Co2USi2 [Fmmm, no. 69], biaxial ε∥ = +3%, (001) plane; DFT (r2SCAN); density of states within about 0.4 eV of the Fermi level: 0.678 states/eV per atom; spin polarisation near the Fermi level: 9.37 %; largest spin moment on one atom: 2.203 μB
AlAg2ZnBa4 [C2, no. 5]; MACE-MPA-0 (machine-learned potential); transverse speed of sound in a polycrystal: 1.335 km/s; elastic Debye temperature: 133.4 K
Li3VO4 (lithium orthovanadate) [P2/c, no. 13], -3% uniaxial strain parallel to [010]; DFT (PBEsol); mean electron effective mass: 3.18 m_e
LaYMn2Al6 [Fm-3m]; DFT (PBEsol); Poisson's ratio (Hill average): 0.264; longitudinal speed of sound in a polycrystal: 6.073 km/s; transverse speed of sound in a polycrystal: 3.439 km/s; elastic Debye temperature: 427.7 K
Mo2TaSi2C5 [P3m1, no. 156]; SevenNet-l3i5 (machine-learned potential); formation energy: 0.18 eV/atom
RhMgF6 [P-3, no. 147]; SevenNet-0 (machine-learned potential); shear modulus (Hill average): 19.79 GPa; Young's modulus (Hill average): 45.64 GPa; highest zone-centre vibration of the computed cell: 598.1 cm⁻¹; energy relative to the R-3 order: 143.7 meV/atom; Poisson's ratio (Hill average): 0.153; longitudinal speed of sound in a polycrystal: 3.654 km/s
W8SiC3 [R-3m, no. 166]; rMS-RPBEl; density of states within about 0.4 eV of the Fermi level: 0.587 states/eV per atom
Sr2ZrTaO6 [Fm-3m], -1.5% uniaxial strain along [110], other dimensions held; hybrid DFT (HSE06); density of states within about 0.2 eV of the Fermi level: 0.173 states/eV per atom
CsIF6 (cesium hexafluoroiodate(V)) [R-3, no. 148]; rSCAN; volume: 18.8 Å³/atom
In4Pt3IrSr2 [P-4m2, no. 115], at 1.5 GPa; hybrid DFT (HSE06); density of states within about 0.2 eV of the Fermi level: 0.375 states/eV per atom
Hf2ZrSiC4 [P3m1], P3m1 order with 10% unlike pairs; rSCAN (remark: doubtful: it includes the strain energy of another functional's geometry); formation energy: -0.34 eV/atom
SnB2VO6 [R-3, no. 148], -0.8% uniaxial strain parallel to [0001]; DFT (PBEsol); net magnetic moment: 0.10 μB/atom
Gadox (GOS), biaxial ε∥ = +0.75%, (11-20) plane; HSE03; largest spin moment on one atom: 6.848 μB; vs measured: unstrained Gd2O2S (P-3m1): ordered moment 6.78 μB (powder, for Gd, 1.8 K, magnetisation plateau above 12 T)
RuMn [Imma, no. 74]; DFT (PBEsol); net magnetic moment: 1.28 μB/atom
La2Fe2CoPtB4 [C222], -0.75% uniaxial strain along [001]; vdW-DF3-opt1; density of states within about 0.2 eV of the Fermi level: 0.502 states/eV per atom
CuBa2O3 [Immm, no. 71], +2.4% uniaxial strain parallel to [010]; DFT (r2SCAN); calculated band gap: 0.00 eV